Simulation summary

CrF6Mg (space group R-3, #148) by r²SCAN+U -> computed band-gap energy 1.0 eV
AsCa2Cl (space group R-3m, #166) by DD-RSH-CAM with spin-orbit coupling -> computed band-gap energy 2.5 eV
HfSSe (space group P3m1, #156) by r²SCAN+D4 -> formation energy -1.7 eV/atom
Fe2Ge2Sc (space group I4/mmm, #139) by PBE -> atomic volume 15 Å^3/atom
vanadium(II) chloride (VCl2) (space group Pmma, #51) by HSE06 -> computed smallest direct gap 3.40 eV, ρ_calc 2.81 g/cc [experimental value: VCl2 (P-3m1): density 3.09 g/cm³ (293 K)]
antimony arsenide (SbAs) (space group Fm-3m, #225) by PBE -> atomic volume 25 Å^3/atom [experimental value: SbAs (R-3m): volume 25.35 Å³/atom (diffraction)]
GaPtY (space group Pnma, #62) by r2SCAN -> atomic volume 19 Å^3/atom
BY (space group R-3m, #166) by PBE -> computed band-gap energy 0.0 eV
tin monophosphide (SnP) (space group P63/mmc, #194), compare: mixture by LDA -> LDA equilibrium volume 25.42 Å^3/atom, E_form calculated within the LDA 0.079 eV/atom
L12 Co3Ti (space group Pm-3m, #221) by r2SCAN -> shear modulus μ 63 GPa, elastic modulus 172 GPa
AgSeTl (space group P4/nmm, #129), temperature: 300, doping: 20 by r²SCAN's bands with HSE06's correction to the gap (with spin-orbit coupling) -> computed Eg with SOC (negative values indicate band overlap) 0.73 eV
Lu2Co3OsSi4 (space group P-4m2) by r2SCAN -> atomic volume 15 Å^3/atom
CrFe3O6 (space group C2, #5) by r²SCAN+U -> computed band-gap energy 1.9 eV
ClORh (space group Pmmn, #59), orbitals: Cl O Rh by r²SCAN+rVV10 -> proportion of rhodium d states at the conduction-band edge of an isolated monolayer 71 %
Al9Hf4Lu4Ni2 (space group P-6m2, #187) by r2SCAN -> maximum local magnetic moment 0.14 μB, magnetization 0.02 T, absolute value of the spin polarization at EF 10 %, energetic preference for ferromagnetism over the lowest-lying alternative ordering 1 meV per magnetic atom
Co8P (space group I4/mmm, #139) by r2SCAN -> formation energy 0.0 eV/atom
BeK2O4Ti (space group C2221, #20) by r2SCAN -> atomic volume 14 Å^3/atom
BCHfNi (space group Cmcm, #63) by r2SCAN (remark: the magnetic order is undecided) -> total magnetic moment per atom 0.1 Bohr magnetons per atom
Gd2NiSb2 (space group P63mc, #186) by r2SCAN -> formation energy -1.1 eV/atom
Al2Er3Ni2Si2 (space group Amm2, #38) by r2SCAN -> formation energy -0.8 eV/atom
SbScSe3 (space group Pnma, #62) by r²SCAN+rVV10 -> formation energy -1.1 eV/atom
BaRe2Si2 (space group I4/mmm, #139) by r2SCAN -> ρ_calc 9.12 g/cc, signed distance to the hull of all other phases (positive above) 195 meV atom⁻¹, density of states at the Fermi energy 0.59 per eV per atom
La2CoTcO6 (space group P21/c) by r²SCAN+U -> ρ_calc 6.97 g/cc, signed distance to the hull of all other phases (positive above) 23 meV atom⁻¹
SbCl5·H2O (space group P1) by r²SCAN+D4 -> computed smallest direct gap 3.14 eV
MgSbO3(OH) (space group Pm) by r2SCAN -> total magnetic moment per atom 0.0 Bohr magnetons per atom
Pd2TaS4 (space group P4/mmm) by rev-vdW-DF2 -> formation energy -0.5 eV/atom
Na2CoP2O7 (space group P-1) by r2SCAN -> formation energy -2.2 eV/atom
ReTa2V (space group Fm-3m, #225) by r2SCAN -> total magnetic moment per atom 0.2 Bohr magnetons per atom
AuRbTe (space group P63/mmc, #194) by PBE -> atomic volume 35 Å^3/atom [experimental value: volume 32.81 Å³/atom (diffraction)]
Ba4Cu3O12W (space group R-3m, #166) by r2SCAN -> computed smallest direct gap 0.73 eV
Nb5Ni4P4 (space group I4/m) by PBE -> formation energy -0.9 eV/atom
As3CsMn4 (space group P4/mmm, #123) by r2SCAN -> maximum local magnetic moment 3.99 μB, magnetization 0.00 T, energetic preference for ferromagnetism over the lowest-lying alternative ordering -387 meV per magnetic atom